First-principles data

formula	space group	system	experimental value	functional	result
CoFe	Pmm2	ε_biax = -3% in the (001) plane	unstrained CoFe (phase not stated): density = 8031 kg/m³	DFT-PBEsol	unit cell dimension a 2.699 Å; b lattice parameter 3.835 Å; c 8.079 Å; volumetric mass density 9.117 g/cm3; average nearest-neighbor distance 2.345 Å; shortest bond length from Co to its first coordination sphere 2.345 Å
Mg2SnGeO6	R3	uniaxial [1-100] strain of -1.6%	-	DFT-PBEsol	unit cell dimension a 5.077 Å; c 13.90 Å; volumetric mass density 5.335 g/cm3; average nearest-neighbor distance 1.951 Å; shortest bond length from Ge to its first coordination sphere 1.870 Å; d_max from Ge to its first coordination shell 1.986 Å
GeSi2N4	Pm	ε_biax = -3% in the (100) plane	-	DFT-PBEsol	unit cell dimension a 7.844 Å; b lattice parameter 2.880 Å; c 7.537 Å; volumetric mass density 4.101 g/cm3; average nearest-neighbor distance 1.736 Å; shortest bond length from N to its first coordination sphere 1.706 Å
LiCoNiF6	P42nm	-	-	PBE+U	unit cell dimension a 4.646 Å; c 9.189 Å
GaAlB2N4	P3m1	ε_biax = -4.5% in the (0001) plane	-	DFT-PBEsol	unit cell dimension a 2.727 Å; c 19.20 Å; volumetric mass density 4.684 g/cm3; average nearest-neighbor distance 1.655 Å; shortest bond length from Al to its first coordination sphere 1.765 Å; d_max from Al to its first coordination shell 1.889 Å
GeBiSb3Te7	P3m1	-	-	rev-vdW-DF2	unit cell dimension a 4.327 Å; c 23.67 Å; volumetric mass density 6.664 g/cm3; average nearest-neighbor distance 3.043 Å
BaNCSCl	P21/m	uniaxial [010] strain of +3%	BaNCSCl (P21/m): a = 5.886, b = 4.658, c = 8.644 Å (single crystal, single-crystal X-ray diffraction, on the paper's own axes)	DFT-PBE	unit cell dimension a 5.865 Å; b lattice parameter 4.786 Å; c 8.799 Å; volumetric mass density 3.142 g/cm3; average nearest-neighbor distance 2.024 Å; shortest bond length from Ba to its first coordination sphere 2.908 Å
Zn2SSe	P-4m2	-	-	DFT-PBE	unit cell dimension a 3.948 Å; c 5.582 Å; volumetric mass density 4.614 g/cm3; average nearest-neighbor distance 2.397 Å; shortest bond length from Zn to its first coordination sphere 2.377 Å; d_max from Zn to its first coordination shell 2.460 Å